Simulation summary

compound & symmetry & functional & result & experimental value \\
\hline
TaWO5(ClO2) & #2 & r2SCAN & formation energy -1.91 eV per atom & - \\
ScRh6P4 & P-6 & r2SCAN & share of sunlight that a flat surface absorbs 49 %; plasmonic quality −ε1/ε2 at 450 nm 0.00; reflectance at 450 nm 48 %; contrast of the reflectance between polarisations at 450 nm 9 points & - \\
defect chalcopyrite HgIn2Te4 & - & r2SCAN & volume 36.3 Å³ per atom & volume = 33.81 Å³/atom (diffraction) \\
PbLuCuSe3 & #63 & r2SCAN & volume 23.6 Å³ per atom & - \\
Na2MgSnS4 & #10 & r²SCAN+rVV10 & net magnetic moment 0.00 μB per atom & - \\
K5(NO2)(OH)4 & P1 & HSE06+D3 & net magnetic moment 0.00 μB per atom & - \\
Bi2HgO4 & C2/m & r²SCAN+rVV10 & formation energy -1.06 eV per atom & - \\
LuCuSe2 & #156 & r²SCAN+rVV10 & formation energy -1.35 eV per atom & - \\